Calculated properties

Within r2SCAN+rVV10, a sheet of Pb2CdI6 (P-31m) (number of layers: 2) is found to have a theoretical energy band gap of 2.83 eV. A neutral Fe-on-As antisite in Fe3As (Pm-3n) (32-atom cell, Fe-rich) was studied in DFT (r2SCAN), where its defect formation energy equals -0.38 eV. Within r2SCAN+SOC, a neutral Sn-on-In antisite (Sn_In) (site 1 of 3) in Sr2Ag3In4Sn (P-4m2) (30 atoms/cell) is found to have a density of states within about 0.4 eV of the Fermi energy of 0.368 states/eV per atom. Ag2CdO4 (I4_1/a) was studied in hybrid DFT (HSE06), where its cell volume per atom equals 12.4 Å³ per atom. Within rVV10, the (11-20) surface plane of PdSnSe2 (R-3m) (film 5.9 angstroms in thickness) (remark: doubtful: it includes the strain energy of another functional's geometry) is found to have a γ_surf of 0.59 J/m^2. Within hybrid DFT (HSE06), TiMo5IrAg (Pmm2) is found to have a density of states within about 0.4 eV of the Fermi energy of 0.740 states/eV per atom. Within hybrid DFT (HSE06), the (11-20) surface plane of NaAg2TlSe2 (P-3m1) (film 8.9 angstroms in thickness) is found to have a theoretical energy band gap of 1.50 eV. Within WC, a neutral As-on-Co antisite (As_Co) in Sc5Co2As (Fmmm) (32 atoms/cell) is found to have a density of states within about 0.4 eV of the Fermi energy of 0.973 states/eV per atom. Ga3B2P3Sb2 (R3m) was studied in MS-B86bl (remark: doubtful: it includes the strain energy of another functional's geometry), where its E_form equals 0.04 eV per atom. Within DFT (PBEsol), a (001) film of BaAuGa2 (film thickness ~14 Å, plane indexed on the ordered lattice, Al replacing the outermost Ga atoms) is found to have a density of states within about 0.2 eV of the Fermi energy of 0.579 states/eV per atom. Ba on the Lu site (Ba_Lu) (site 2 of 3) in YLuO3 (Cm) (1/6 substitution) was studied in DFT (PBEsol), where its net magnetic moment of the simulation cell (spin only) equals 1 Bohr magnetons and its largest single-site spin moment (m_max) equals 0.355 Bohr magnetons. Within PBEsol+DMFT, NiPdSe2 (Pnnm) is found to have a long-time d-shell moment in the paramagnet (maximum over sites) of 0.151 Bohr magnetons, a largest instantaneous d-electron local moment of 1.052 Bohr magnetons and a quasi-particle mass in units of the bare band mass of 1.282. Within r2SCAN+D3(BJ), Mo4S7Te (P3m1) is found to have a cell length a of 3.211 Å and a c-axis lattice parameter of 25.14 Å. Cu3Au-type CrPt3 was studied in DFT (r2SCAN), where its cell volume per atom equals 14.8 Å³ per atom. Experimentally, it has a volume of 14.52 Å³/atom (diffraction). Within hybrid DFT (HSE06), a neutral Au-on-Al antisite in Hf3Au2CuAl3 (P31m) (27-atom cell, from the pure elements) (remark: doubtful: it includes the strain energy of another functional's geometry) is found to have a defect formation energy of -0.17 eV. Within SCAN, RbLiSnBrCl5 (P1) (remark: doubtful: it includes the strain energy of another functional's geometry) is found to have an E_form of -1.58 eV per atom. A neutral Se-on-S antisite (Se_S) (site 1 of 3) in Hf4S3Se3Te2 (P1) (24 atoms/cell) was studied in v2-sregTM, where its density of states within about 0.4 eV of the Fermi energy equals 0.164 states/eV per atom. A neutral Sr-on-Zn antisite (Sr_Zn) in SrIrZnO5 (C2/c) (32 atoms/cell) was studied in r2SCAN+D3(BJ), where its density of states within about 0.4 eV of the Fermi energy equals 0.204 states/eV per atom, its spin polarization around the Fermi energy equals 28.49 %, its net magnetic moment of the simulation cell (spin only) equals 11.9 Bohr magnetons and its largest single-site spin moment (m_max) equals 1.241 Bohr magnetons. The (110) surface of NaBi3O4Br2 (Amm2) (7.8 Å film) was studied in HISS, where its theoretical energy band gap equals 3.69 eV. Within revM11, N on the O site (N_O) (site 1 of 3) in V3O7 (Pmmn) (1/28 substitution) (remark: doubtful) is found to have a theoretical largest energy gap near the Fermi level of 8.135 eV and a theoretical gap between the highest occupied and lowest unoccupied levels of 8.135 eV. Within HISS, the (1 0 0) surface plane of Na4GaI5 (C2/m) (film 13.1 angstroms in thickness) is found to have an electron affinity (EA) of 1.94 eV. Within optPBE-vdW, a neutral Mn vacancy (V_Mn) (next to 2 Co, 9 Ni and 1 Pt) in Mn3Co2Pt2Ni5 (Pm) (24 atoms/cell) is found to have a density of states within about 0.4 eV of the Fermi energy of 1.365 states/eV per atom, a spin polarization around the Fermi energy of -22.40 %, a net magnetic moment of the simulation cell (spin only) of 30.07 Bohr magnetons and a largest single-site spin moment (m_max) of 3.270 Bohr magnetons. The (1 0 0) surface plane of CaZnPtGe2 (I-4m2) (film 6.2 angstroms in thickness) was studied in DFT (PBEsol), where its work function Φ equals 4.00 eV. Y4Au3Al (Pmm2) was studied in DFT-LDA, where its density of states within about 0.4 eV of the Fermi energy equals 0.881 states/eV per atom.